{"formula": "CuInSiTe4", "sg": "I-4", "xc": "PBEsol", "remark": "without LO-TO splitting", "ω_max(Γ) [1/cm]": 347}
{"formula": "Ti2MoAl", "sg": "Fm-3m", "xc": "HSE06", "theoretical E_gap [eV]": 0.0}
{"formula": "Cs₃KH₄", "sg": "Cmmm", "xc": "HSE06", "electron effective mass [m_e]": 0.49}
{"formula": "LuCoF₆", "sg": "R-3", "xc": "PBEsol", "speed of sound (shear waves, polycrystal) [km/s]": 2.129, "Debye temperature ΘD from the average sound velocity [K]": 273.8}
{"formula": "NaO₃", "sg": "P2₁", "xc": "HSE06", "remark": "doubtful: it relaxed to a cell whose proportions differ from the given one's by over 8%", "density of states within about 0.2 eV of the Fermi energy [states/eV per atom]": 0.498}
{"formula": "Ag₂SrGeCl₆", "sg": "R3", "xc": "PBEsol", "G_VRH [GPa]": 6.48, "Hill Young's modulus EH [GPa]": 18.35, "C11 [GPa]": 44.55, "C12 [GPa]": 32.44, "C13 [GPa]": 32.14}
{"formula": "IrPdCuAl", "sg": "F-43m", "xc": "N12", "remark": "without LO-TO splitting", "ω_max(Γ) [1/cm]": 277}
{"formula": "As2S2Se", "sg": "R-3m", "xc": "r2SCAN+D3(BJ)", "average volume per atom [Å³ per atom]": 21}
{"formula": "Fe2O5", "sg": "C2/m", "xc": "PBEsol", "remark": "not the ground state; without LO-TO splitting", "ω_max(Γ) [1/cm]": 764}
{"formula": "HgIn₄Bi₄Se", "sg": "R3m", "xc": "PBEsol", "ΔEf [eV/atom]": 0.0}
{"formula": "Ir₂PdZn₄", "sg": "I4/mmm", "xc": "PET-OMAD-S (machine-learned potential)", "average volume per atom [Å³ per atom]": 15}
{"formula": "TiPd₂Sn", "sg": "P4/mmm", "xc": "PET-OMAD-S (machine-learned potential)", "ΔEf [eV/atom]": -0.6}
{"formula": "Cu₃AsSe₄", "sg": "I-42m", "case": "uniaxial strain ε = +1.6% along [001]", "xc": "HISS", "average volume per atom [Å³ per atom]": 21}
{"formula": "CaAgTeI", "sg": "R-3m", "xc": "rVV10", "harmonic average of the effective mass of holes over crystal directions [m_e]": 0.506, "G_VRH [GPa]": 10.84, "Hill Young's modulus EH [GPa]": 28.55, "C11 [GPa]": 47.04, "C12 [GPa]": 22.17}
{"formula": "Ag2CuPS4", "sg": "I-4", "xc": "r2SCAN", "theoretical E_gap [eV]": 1.5}
{"formula": "Ti₅MoCo₄", "sg": "P4/mmm", "case": "+0.75% (110) biaxial strain", "xc": "r2SCAN", "lattice parameter along the a axis [angstrom]": 3.029, "c [angstrom]": 14.76, "mass per unit volume [g/cm^3]": 7.003, "mean NN distance [angstrom]": 2.569, "shortest Co–X distance (X in the first shell) [angstrom]": 2.526, "maximum distance from Co to its first-shell neighbors [angstrom]": 3.141}
{"formula": "rock-salt CaO", "sg": "Fm-3m", "case": "+1.5% uniaxial strain along [110]", "xc": "PET-OMat-S+D3(BJ) (machine-learned potential)", "average volume per atom [Å³ per atom]": 14, "measured": "unstrained CaO (Fm-3m): volume = 13.92 Å³/atom (298 K, diffraction)"}
{"formula": "MgScIrCu", "sg": "F-43m", "xc": "LDA", "average volume per atom [Å³ per atom]": 15}
{"formula": "La₂PdCuGe₂", "sg": "P-6m2", "case": "uniaxial strain ε = +0.8% along [1-100]", "xc": "HSE06", "density of states within about 0.2 eV of the Fermi energy [states/eV per atom]": 0.361, "E_strain [meV atom⁻¹]": 0.437, "uniaxial tensile stress (negative in compression) [GPa]": 0.832}
{"formula": "CaBeAsH", "sg": "P3m1", "xc": "PBEsol", "average volume per atom [Å³ per atom]": 14}
{"formula": "Y₂RuMg", "sg": "P4/mmm", "xc": "OFR2", "ΔEf [eV/atom]": -0.3}
{"formula": "Sc₅Rh", "sg": "C2/m", "xc": "SOGGA", "ΔEf [eV/atom]": -0.3}
{"formula": "P", "sg": "P2/m", "case": "+1% [010] uniaxial strain, lateral dimensions fixed", "xc": "r2SCAN", "theoretical minimum direct band gap [eV]": 0.376, "measured": "unstrained P (black phosphorus (orthorhombic), Cmce): band gap = 0.33 eV (4.4 K, scanning tunneling spectroscopy)"}
{"formula": "Pb4Se2TeS", "sg": "Cm", "xc": "r2SCAN", "average volume per atom [Å³ per atom]": 30}